formula; symmetry; system; method; calculated band gap Eg [eV]; expt.
Na4Np3VS8; R-3m; -; HSE06; 0.43; -
hexagonal Ca5(O2)(PO4)3; #176; -; HSE06; 2.33; -
trigonal PbCoPtO6; #163; -; HSE06; 0.46; -
tetragonal thorium nitride chloride; #129; -; GW (G₀W₀@r2SCAN); 3.89; band gap = 3.79 eV (UV-vis diffuse reflectance)
kukharenkoite-(La) (Ba2La(CO3)3F); -; -; GW (G₀W₀@r2SCAN); 7.95; -
CdSnAs1.8P0.2; #122; random-alloy phase; HSE06; 0.36; -
monoclinic CuNbO3; #14; -; GW (G₀W₀@r2SCAN); 1.48; CuNbO3 (C2/m): band gap = 2.0 eV (approximate value)
trigonal BaCu2GeS4; #152; at the r2SCAN geometry; G₀W₀@r2SCAN; 2.41; band gap = 2.47 eV (powder)
B4 zinc(II) oxide; -; at the r2SCAN geometry; G₀W₀@r2SCAN; 3.14; band gap = 3.3 eV (298 K)
rhombohedral V2Fe3Ge2; #160; -; GW (G₀W₀@r2SCAN); 0.38; -
triclinic Ag2CuAsO4; #1; -; GW (G₀W₀@r2SCAN); 0.88; -
trigonal K3AgCu2Br8; #164; -; HSE06; 0.56; -
Cu2ZnSnSe3S; P1; -; GW (G₀W₀@HSE06); 1.17; Cu2ZnSn(S0.25Se0.75)4 (alloy, kesterite, I-4): optical gap = 1.1 eV (film, solar cell absorber, S/(S+Se) ratio by EDS, external quantum efficiency)
monoclinic Ba2LaZrO6; #12; -; HSE06; 0.17; -
orthorhombic BiCr2TiO8; #65; -; HSE06; 0.70; -
monoclinic K2LiF4; #12; -; HSE06; 0.11; -
trigonal SrMnSbO6; #149; -; HSE06; 0.54; -
Cu2MgSnTe4; I-4; -; GW (G₀W₀@HSE06); 0.99; -
Ge0.938V0.062S; #62; random-alloy phase; HSE06; 1.73; -
Ag2Mo2O7; P-1; -; GW (G₀W₀@r2SCAN); 3.43; band gap = 2.63 eV (diffuse reflectance)
Cu2ZnSnTe2Se2; C2; -; GW (G₀W₀@HSE06); 0.82; -
orthorhombic LaScO3; Pnma; -; GW (G₀W₀@r2SCAN); 6.43; band gap = 6.0 eV (onset of optical conductivity)
monoclinic Cs2Hg2NiBr8; #12; -; HSE06; 2.96; -
rhombohedral SrCr3(BO3)4; #155; -; HSE06; 0.28; -